DFT results

ScAsS4 in I-4 by HSE06 hybrid DFT (remark: doubtful: it relaxed to a cell whose proportions differ from the given one's by over 8%; without LO-TO splitting) → top optical phonon 418 cm⁻¹
FeSc2Si2 in Immm by SevenNet-0 (machine-learned potential) (remark: without LO-TO splitting) → top optical phonon 405 cm⁻¹
LiTlO in P63mc by rVV10 (remark: without LO-TO splitting) → top optical phonon 493 cm⁻¹
Au2CuPbTe4 in I-42m by HSE06 hybrid DFT (remark: without LO-TO splitting) → top optical phonon 166 cm⁻¹
Cs2PbF6 in Fm-3m by DFT (PBEsol) (remark: without LO-TO splitting) → top optical phonon 490 cm⁻¹
YAg2Ga2 in I4/mmm by DFT (PBEsol) (remark: without LO-TO splitting) → top optical phonon 257 cm⁻¹
CdPb4Te5 in I4/mmm by MACE-MPA-0 (machine-learned potential) (remark: without LO-TO splitting) → top optical phonon 129 cm⁻¹
KPtO6I in P312 by DFT (PBEsol) (remark: without LO-TO splitting) → top optical phonon 648 cm⁻¹
In5SiS4 in I4/m by PET-OMAD-S (machine-learned potential) (remark: without LO-TO splitting) → top optical phonon 268 cm⁻¹
ZnCdSb8 in P-1 by PET-MAD-S 1.6 (machine-learned potential) (remark: without LO-TO splitting) → top optical phonon 186 cm⁻¹
Gd2Li2In in P4/mbm by r2SCAN meta-GGA (remark: without LO-TO splitting) → top optical phonon 382 cm⁻¹
La2Ag2Cu in C2/m by DFT (PBEsol) (remark: without LO-TO splitting) → top optical phonon 175 cm⁻¹
antifluorite Mg2Ge in Fm-3m, constrained to the Mg2Si lattice by r2SCAN meta-GGA (remark: without LO-TO splitting) → top optical phonon 269 cm⁻¹
ScInSn in Cmcm by PET-MAD-S 1.6 (machine-learned potential) (remark: without LO-TO splitting) → top optical phonon 225 cm⁻¹
6H-ZnS by DFT (PBEsol) (remark: without LO-TO splitting) → top optical phonon 338 cm⁻¹ [experiment: ZnS (F-43m): highest zone-centre phonon = 278 cm⁻¹ (at 16 K, by Raman scattering)]
LiTcO4 in Cmcm by DFT (PBEsol) (remark: without LO-TO splitting) → top optical phonon 947 cm⁻¹
Ba4N2HCl in R-3m by PET-OMAD-S (machine-learned potential) (remark: without LO-TO splitting) → top optical phonon 696 cm⁻¹
UReB3 in P63/mmc, +1.2% biaxial strain parallel to (0001) by DFT (PBEsol) (remark: without LO-TO splitting) → top optical phonon 931 cm⁻¹
Sr2ZrO2Te2 in I4/mmm by DFT (PBEsol) (remark: without LO-TO splitting) → top optical phonon 373 cm⁻¹
LiSr2CuO4 in P4/mmm by vdW-DF2 (remark: without LO-TO splitting) → top optical phonon 506 cm⁻¹
C18H12N2S2 in P-1 by rVV10 (remark: without LO-TO splitting) → top optical phonon 3166 cm⁻¹
CS14 in R-3m, at 1.5 GPa by r2SCAN+D3(BJ) (remark: without LO-TO splitting) → top optical phonon 1551 cm⁻¹
Tl3Ga3Se4Te2 in Cm by PET-MAD-S 1.6+D3(BJ) (machine-learned potential) (remark: without LO-TO splitting) → top optical phonon 292 cm⁻¹
Al2O3 in Pbca by r2SCAN meta-GGA (remark: without LO-TO splitting) → top optical phonon 859 cm⁻¹ [experiment: Al2O3 (corundum, R-3c): highest zone-centre phonon = 751 cm⁻¹ (ceramic, Raman backscattering)]